Computed values

Formula & Space group & Case & Method & Mean atomic volume [Å³/atom] & expt. \\
\hline
Ga2GeO5 & P21/c & - & r2SCAN+rVV10 & 12.1 & - \\
rock-salt lanthanum antimonide & - & without spin polarization & r²SCAN & 35.3 & LaSb (Fm-3m): volume 34.35 Å³/atom (diffraction) \\
RuIn$_{3}$ & P4$_{2}$/mnm & - & r²SCAN & 22.5 & - \\
La$_{3}$MoO$_{6}$ & R-3 & - & r2SCAN+U & 16.5 & - \\
HfZr2N4 & I-42d & - & r²SCAN & 11.0 & - \\
Ba$_{2}$ZnMoO$_{6}$ & Fm-3m & - & r²SCAN & 13.3 & - \\
V$_{4}$GaSnC$_{2}$ & P-6m2 & - & r²SCAN & 12.6 & - \\
CaGdO2 & I41/amd & - & r²SCAN & 14.1 & - \\
MnGaAl$_{2}$ & I4/mmm & - & r²SCAN & 14.6 & - \\
Sc$_{3}$Ir$_{2}$ & I4/mcm & - & r²SCAN & 18.6 & - \\
La$_{2}$SnO$_{2}$ & I4/mmm & - & r²SCAN & 23.9 & - \\
Na$_{3}$Mn$_{2}$SbO$_{6}$ & C2/m & - & r2SCAN+U & 11.7 & volume 11.72 Å³/atom (298 K, diffraction) \\